First-principles data

orthorhombic perovskite calcium manganese oxide (AFM stacking of FM (010) layers) was studied in DFT-r2SCAN, where its volume per atom equals 10.3 Å³/atom. Within DFT-PBE, HfN (hafnium(III) nitride) in P6₃/mmc (at 15 GPa) is found to have a volume per atom of 11.0 Å³/atom. Experiment gives HfN (Fm-3m) at ambient pressure a volume of 11.53 Å³/atom (diffraction). TiCo₂RuSi₈ in P4/mmm was studied in SevenNet-l3i5 (machine-learned potential), where its lowest zone-centre optic mode frequency (negative when imaginary) equals -76.24 1/cm. K3BaSe2I in P4/mmm was studied in rev-vdW-DF2 (remark: without LO-TO splitting), where its top zone-centre optical mode equals 154 1/cm. Within DFT-PBE, CaInAs in P3m1 is found to have a lowest zone-centre optic mode frequency (negative when imaginary) of 120.4 1/cm. Ge₂ZrSnO₆ in R3m (ε_biax = +2% in the (101̄0) plane, all other strains zero) was studied in DFT-PBEsol (remark: doubtful), where its hole effective mass (harmonic mean over directions) equals 2.122 m_e. Within DFT-PBE, Mg5Hg3S4Se4 in R3m (-1.5% biaxial strain in the (0001) plane) is found to have a volume per atom of 25.9 Å³/atom. ZnCaAsBr in R3m was studied in DFT-PBEsol, where its E_f equals -0.59 eV atom⁻¹. Within SevenNet-l3i5 (machine-learned potential), MnLiAs in P4/nmm is found to have a volume per atom of 14.7 Å³/atom. Within optB88-vdW, Mo₂WTaSe₈ in Pmm2 (remark: doubtful) is found to have a mean density of states in a window of roughly ±0.4 eV centred on E_F of 0.272 states/eV per atom. Sr₆SiGeO₂ in Pmma (Pmma ordered phase, 67% dissimilar pairs) was studied in DFT-PBE, where its volumetric mass density equals 4.170 g/cm3, its average nearest-neighbor distance equals 2.688 angstrom, its lattice parameter a equals 10.17 angstrom, its lattice constant b equals 7.160 angstrom and its lattice parameter c equals 7.201 angstrom. SnCSi₂Se₈ in P3m1 was studied in DFT-r2SCAN (remark: doubtful: it includes the strain energy of another functional's geometry), where its E_f equals 0.36 eV atom⁻¹. Within DFT (LDA), MgZnO2 in R-3m (remark: doubtful: it includes the strain energy of another functional's geometry) is found to have an E_f of -2.19 eV atom⁻¹. Within DFT-PBEsol, hexagonal indium mononitride ((0001)-plane biaxial strain: +0.5%) is found to have a volume per atom of 15.5 Å³/atom. Measurements on unstrained InN (P63mc) find a volume of 15.39 Å³/atom (diffraction). ordered Hg₀.₅Zn₀.₅S in Cm was studied in DFT-r2SCAN, where its lattice parameter a equals 14.78 angstrom, its lattice constant b equals 3.966 angstrom, its lattice parameter c equals 9.622 angstrom, its volumetric mass density equals 6.051 g/cm3, its average nearest-neighbor distance equals 2.411 angstrom and its β angle of the conventional unit cell equals 105.5 °. Al₂Sr₄PN in Amm2 was studied in DFT-r2SCAN, where its volumetric mass density equals 3.177 g/cm3, its average nearest-neighbor distance equals 2.762 angstrom, its lattice parameter a equals 5.249 angstrom, its lattice constant b equals 4.007 angstrom, its lattice parameter c equals 22.34 angstrom and its avg. NN distance at the Al site (2 neighbors) equals 2.885 angstrom. VTa₄N₅ in P6̄m2 ((0001)-plane biaxial strain: -1.6%) was studied in WC, where its computed energy band gap equals 0.00 eV. Within DFT-PBE, a free-standing 2D crystal of MoS₂ (moly disulfide) (-0.5% uniaxial strain along the shortest lattice vector) (remark: without LO-TO splitting) is found to have a top zone-centre optical mode of 460 1/cm. Within PBE+D3(BJ), W2S3Te in Imm2 (+0.5% uniaxial strain along [100]) is found to have an electron band mass of 0.43 m_e. CdS (cadmium monosulfide) in P6₃mc was studied in DFT-PBE, where its volumetric mass density equals 4.634 g/cm3, its average nearest-neighbor distance equals 2.561 angstrom, its lattice parameter a equals 4.186 angstrom, its lattice parameter c equals 13.65 angstrom and its avg. NN distance at the Cd site (4 neighbors) equals 2.562 angstrom. In experiments on CdS (phase not stated), the density is 4.82 g/cm³ (single crystal, hexagonal, class 6mm). cubic aluminium antimonide ((111)-plane biaxial strain: +1.2%) was studied in PBE+D3(BJ), where its hole effective mass (harmonic mean over directions) equals 0.175 m_e, its ΔE vs. the undeformed cell equals 3.162 meV per atom and its average in-plane normal stress (+ tensile, − compressive) equals 1.383 GPa. Measurements on unstrained AlSb (F-43m) find a hole mass of 0.4 m_e. Within DFT-HSE06, a free-standing 2D crystal of GeBiInTe₄ (-1.2% uniaxial strain along the shortest lattice vector) (remark: doubtful: the cells may differ in a second way, such as a distortion that only some of them made, so their differences needn't come from the stated change) is found to have a computed lowest direct bandgap of 1.036 eV. NbGaC₂ in P6₃mc ((112̄0)-plane biaxial strain: +3%) was studied in MACE-MPA-0 (machine-learned potential) (remark: doubtful: it relaxed to a cell whose proportions differ from the given one's by over 8%), where its ΔE vs. the undeformed cell equals 15.29 meV per atom and its average in-plane normal stress (+ tensile, − compressive) equals 6.476 GPa. ordered Mg₀.₅Zn₀.₅Se in P3m1 ((0001)-plane biaxial strain: -0.8%) was studied in DFT-PBE, where its computed lowest direct bandgap equals 1.597 eV. Within DFT (LDA), a free-standing 2D crystal of MoSeTe (under an in-plane biaxial strain of +4.8%) is found to have a computed energy band gap of 0.69 eV. Within DFT-PBE, Al₂GaP₃ in Cc (remark: doubtful) is found to have an electron band mass of 0.35 m_e. Within DFT-PBEsol, WHfCSi in R3m (uniaxial strain ∥ [11̄00]: -2%) is found to have an average transverse strain of 0.711 %. Within LAK, Al₂Li₃Sb₂ in C2/m (remark: doubtful: it includes the strain energy of another functional's geometry) is found to have an E_f of -0.02 eV atom⁻¹. Within MACE-MPA-0 (machine-learned potential), ordered Ga₀.₅Al₀.₅Sb in P3m1 ((112̄0)-plane biaxial strain: +2%) (remark: without LO-TO splitting) is found to have a top zone-centre optical mode of 269 1/cm. Within DFT-PBEsol, Sc3In2N5 in C2/m (-0.5% uniaxial strain along [001]) (remark: doubtful: the differences between the cells may be largely numerical noise or rounding) is found to have a hole effective mass (harmonic mean over directions) of 0.523 m_e. Within RPBE, CuCo in P6̄m2 ([112̄0] axis strained by +2%, remaining dimensions unchanged) is found to have a mean density of states in a window of roughly ±0.2 eV centred on E_F of 0.938 states/eV per atom, an avg. Fermi velocity v_F of 3.356 10⁵ m/s, a spin polarisation near the Fermi level of -65.23 %, a largest local magnetic moment (spin contribution) of 1.701 Bohr magnetons, a ΔE vs. the undeformed cell of 3.225 meV per atom and an applied uniaxial stress (σ > 0 for tension) of 4.317 GPa. Within DFT-PBEsol, SnCuAg in I4mm (at 16 GPa) is found to have a mean density of states in a window of roughly ±0.2 eV centred on E_F of 0.237 states/eV per atom and an avg. Fermi velocity v_F of 11.00 10⁵ m/s.